InSc<sub>2</sub>BN<sub>4</sub> in #8, -0.75% (010) biaxial strain | PBEsol | electron effective mass: 0.19 m_e
CuZn2ScSe4 in I-42m, -1% biaxial strain in the (001) plane | PBE | volume: 23.9 Å³/atom
CePbAl2O6 in R32, -3.6% biaxial strain in the (0001) plane | PBE (remark: doubtful) | energy relative to the unstrained cell: 39.91 meV/atom
NbTi2VO8 in Cmm2 | PET-OMat-S (machine-learned potential) | volume: 11.2 Å³/atom
berndtite (SnS<sub>2</sub>) in #164 | PBEsol+D3(BJ) | volume: 21.0 Å³/atom
WSSe, atomically thin sheet | r2SCAN (remark: doubtful) | electron affinity: 3.49 eV
NaCl-type YS | PBEsol | lattice constant a: 5.458 Å | density: 4.942 g/cm³ | mean distance to the nearest neighbour: 2.729 Å [measured: a = 5.466 Å, density 4.92 g/cm³ (cubic)]
WSeTe in #164 | rVV10 | volume: 23.9 Å³/atom
vacancy-ordered double perovskite Cs<sub>2</sub>TeCl<sub>6</sub>, -1% (001) biaxial strain | HSE06@PBE | computed smallest direct gap: 3.643 eV
Li in Fm-3m | SCAN | density of states within about 0.2 eV of the Fermi level: 0.470 states/eV per atom | mean Fermi velocity: 8.493 10⁵ m/s
ordered Si<sub>0.5</sub>Sn<sub>0.5</sub> in #119 | PBEsol | density of states within about 0.2 eV of the Fermi level: 0.390 states/eV per atom | mean Fermi velocity: 12.69 10⁵ m/s
PaN in Fm-3m | revTPSS | volume: 15.0 Å³/atom